Simulation summary

AgBeP in P4/nmm by PET-OMat-S (machine-learned potential) (remark: without LO-TO splitting) => highest phonon wavenumber at q = 0 (without LO–TO splitting) 543 cm-1
SrTl in Pm-3m, cubic, +1.2% biaxial strain in the (001) plane by GGA-PBE => electronic density of states near the Fermi level (within about 0.2 eV) 0.574 states/eV per atom, avg. Fermi velocity vF 7.728 10⁵ m/s, energy relative to the unstrained structure 1.810 meV per atom, average of the two in-plane principal stresses (tension taken as positive) 0.578 GPa
FeCoO3 in R-3, rhombohedral by GGA-PBE => magnetic moment 0.73 μB per atom
LiPdZn2 in Fm-3m, cubic, at 5 GPa by rev-vdW-DF2 => compression modulus 117 GPa
KCu2NbSe4 in Ama2, orthorhombic by PW91 (remark: doubtful) => directionally averaged hole effective mass (harmonic mean) 0.938 m₀
B2 CoFe in Pm-3m by GGA-PBE => electronic density of states near the Fermi level (within about 0.2 eV) 0.716 states/eV per atom, avg. Fermi velocity vF 3.909 10⁵ m/s, spin polarization ratio near the Fermi energy -56.01 %, maximum local spin moment 2.783 Bohr magnetons; vs lab value: ordered moment = 3.05 μB (ordered CsCl type, for Fe, approximate)
MgVAsO6 in Cm by PET-OMat-S (machine-learned potential) => mean atomic volume 13.2 Å³/atom
ordered Ge0.5Si0.5O2 in Cmmm, orthorhombic, +1% biaxial strain in the (001) plane by SCAN => computed Eg (direct) 3.442 eV
PbRuO3 in Pm-3m, cubic by GGA-PBE => ρ 9.316 g/cc, average nearest-neighbor distance 2.160 Å, a-axis length 3.990 Å, Pb-site bond length averaged over the 12 nearest neighbours 2.821 Å
BiSbTe3 in Immm, orthorhombic by r²SCAN (remark: doubtful: it includes the strain energy of another functional's geometry) => ΔHf -0.01 eV/atom
NaO4I in I41/a, tetragonal, -1.2% uniaxial strain along [110] by CHGNet 0.3.0 (machine-learned potential) => min. optical phonon freq. at Γ (imag. as negative) 65.32 cm-1
ReO3-type tungsten trioxide, +1% biaxial strain in the (001) plane by HSE => computed band gap 1.51 eV; vs lab value: unstrained WO3 (P21/c): band gap = 2.7 eV (indirect)
lead titanate in Pm-3m, cubic, at 5 GPa by GGA-PBE => G_VRH 100.3 GPa, polycrystalline Young's modulus (Hill) 256.7 GPa, elastic stiffness constant C11 319.2 GPa, elastic stiffness constant C12 131.9 GPa, elastic stiffness constant C44 105.0 GPa; vs lab value: PbTiO3 (P4mm) at ambient pressure: Young's modulus = 81 GPa (298 K); PbTiO3 (cubic paraelectric, Pm-3m) at ambient pressure: C11 = 234 GPa (783 K), C44 = 62 GPa (783 K)
Ni4GeSi3 in R3, -0.75% biaxial strain in the (10-10) plane by DFT-LDA => electronic density of states near the Fermi level (within about 0.2 eV) 0.351 states/eV per atom
Sr2HfTiO6 in Amm2, orthorhombic, -3% biaxial strain in the (001) plane by GGA-PBE (remark: doubtful) => directionally averaged hole effective mass (harmonic mean) 1.369 m₀, energy relative to the unstrained structure 25.10 meV per atom
ordered W0.25Mo0.75Ru in P-6m2, hexagonal by MACE-MPA-0 (machine-learned potential) (remark: without LO-TO splitting) => highest phonon wavenumber at q = 0 (without LO–TO splitting) 167 cm-1
HgCd3S3Se in P3m1 by GGA-PBE (remark: without LO-TO splitting) => highest phonon wavenumber at q = 0 (without LO–TO splitting) 275 cm-1
AlB3N4 in P-6m2, at 2 GPa by HSE => computed Eg (direct) 3.587 eV
NbWSe4, sheet, on the lattice of NbWS4 by GGA-PBE => electronic density of states near the Fermi level (within about 0.2 eV) 0.645 states/eV per atom
lithium scandate in I41/amd, tetragonal by vdW-DF => electron band mass 0.79 m₀
tantalum carbide in P63/mmc, hexagonal, started as wurtzite by SevenNet-0 (machine-learned potential) => compression modulus 238 GPa; vs lab value: TaC (Fm-3m): bulk modulus = 344 GPa (room-temperature experiment of Brown et al. 1966)
L12 Pt3Zn in Pm-3m, cubic, +2% uniaxial strain along [001] by AM05 (remark: doubtful) => avg. Fermi velocity vF 4.064 10⁵ m/s
CdZnO2 in P3m1, -1.5% biaxial strain in the (0001) plane, other dimensions held by SevenNet-0 (machine-learned potential) => energy relative to the unstrained structure 4.700 meV per atom, average of the two in-plane principal stresses (tension taken as positive) -3.542 GPa
RuNiAl3 in I4mm, tetragonal, at 7.5 GPa by PET-OMat-S (machine-learned potential) => mean atomic volume 12.8 Å³/atom
AlCu in Pm-3m, on the lattice of TiCu by GGA-PBEsol => average nearest-neighbor distance 2.629 Å, Al-site bond length averaged over the 8 nearest neighbours 2.629 Å
TaVS5 in Pmm2 by PET-MAD-S 1.6 (machine-learned potential) => compression modulus 16 GPa
In2CdMnCl6 in R3, rhombohedral, on the lattice of Ag2CdMnCl6 by GGA-PBEsol => average nearest-neighbor distance 2.576 Å, mean first-shell distance at the In site 3.028 Å
Fe2Ni in P-3m1, trigonal by LDA (VWN) => electronic density of states near the Fermi level (within about 0.2 eV) 1.376 states/eV per atom, avg. Fermi velocity vF 2.441 10⁵ m/s, spin polarization ratio near the Fermi energy -10.12 %, maximum local spin moment 2.219 Bohr magnetons
calcium titanate in R3m, rhombohedral by MACE-MPA-0 (machine-learned potential) => mean atomic volume 12.0 Å³/atom; vs lab value: CaTiO3 (Pnma): volume = 11.18 Å³/atom (298 K, diffraction)
cubic HfO2 in Fm-3m by GGA-PBE => electron band mass 0.86 m₀
ordered In0.5Ga0.5S in Pmn21, orthorhombic by GGA-PBEsol => ΔHf -0.57 eV/atom
Si2C3 in I-4m2, tetragonal, +3.6% shear strain between [110] and [001] by MEAM (force field) => energy relative to the unstrained structure 4.512 meV per atom, shear stress σs 5.650 GPa